[DFT-PBE] W-Pt compound W3Pt (Pm-3m, No. 221), at the lattice parameters of Ni3Pt: bulk modulus B_0 = 833 GPa
[DFT-r2SCAN] Cd6SeSTe4 (P3, No. 143), -2.4% uniaxial strain parallel to [1-100]: cell volume per atom = 32.1 Å³/atom
[PET-OMAD-S (machine-learned potential)] zinc-blende Si0.5Ge0.5 (F-43m, No. 216), +2% uniaxial strain parallel to [111] (remark: without LO-TO splitting): ω_max(Γ) = 400 1/cm [expt.: Si0.5Ge0.5 (diamond-type random alloy, Fd-3m): highest zone-centre phonon = 490 cm⁻¹ (film, 300 K, Raman scattering)]
[DFT-PBEsol] barium ruthenium oxide (Ba3Ru2O7) (I4/mmm, No. 139) (remark: doubtful): a = 3.949 Å, shortest bond length from O to its first coordination sphere = 1.975 Å, d_max from O to its first coordination shell = 2.045 Å
[MACE-MPA-0 (machine-learned potential)] PbSi6C4Ge3 (R3m, No. 160) (remark: doubtful: it relaxed to a cell whose proportions differ from the given one's by over 8%): Hill shear modulus = 29.06 GPa, VRH-averaged elastic modulus E = 77.61 GPa, C11 = 177.8 GPa, C12 = 62.48 GPa, C13 = 55.20 GPa, C33 = 75.82 GPa
[DFT-r2SCAN] VO2(B) (C2/m), -3% uniaxial strain along [100]: net spin moment = 0.33 μB per atom
[optB88-vdW] tantalum vanadium oxide (Ta3VO10) (Pm, No. 6) (remark: doubtful): m_e* = 2.46 m₀
[PET-OMat-S (machine-learned potential)] Au-Cu-Sn compound Au3Cu3Sn2 (Pm, No. 6): bulk modulus B_0 = 90 GPa
[PBE+D3(BJ)] ReSSe (P-6m2): average DOS within approximately ±0.2 eV of the Fermi level = 0.848 states/eV per atom
[DFT-PBEsol] Ni-Fe compound Ni3Fe (R-3m, No. 166): a = 2.458 Å, unit-cell parameter c = 24.19 Å, density ρ = 9.130 g/cm3, mean nearest-neighbour (NN) spacing = 2.458 Å, shortest bond length from Fe to its first coordination sphere = 2.458 Å, d_max from Fe to its first coordination shell = 2.463 Å
[DFT-PBEsol] HgCd2STe2 (Imm2, No. 44), -0.8% uniaxial strain parallel to [001]: E(ε) − E(0) = 0.168 meV per atom, σ_uniaxial (tensile > 0) = -0.183 GPa
[DFT-PBEsol] rock-salt germanium monosulfide (Fm-3m, No. 225): cell volume per atom = 18.9 Å³/atom [expt.: GeS (Pnma): volume = 20.48 Å³/atom (diffraction)]
[PW91] iron aluminum boride (FeAl2B6) (C2/m, No. 12): average DOS within approximately ±0.2 eV of the Fermi level = 0.220 states/eV per atom, spin polarisation near the Fermi level = -14.89 %, largest local spin magnetic moment μ_spin = 2.136 Bohr magnetons
[DFT-PBE] Ta-Ru-Rh-Co compound TaRuRhCo (Pmmm, No. 47) (remark: without LO-TO splitting): ω_max(Γ) = 225 1/cm
[GLLB-SC] Sc2Ge2S5 (P-3m1, No. 164): calculated VBM–CBM gap = 1.55 eV
[PBE+D3(BJ)] Rb3Cl2Br (P-6m2, No. 187) (remark: without LO-TO splitting): ω_max(Γ) = 165 1/cm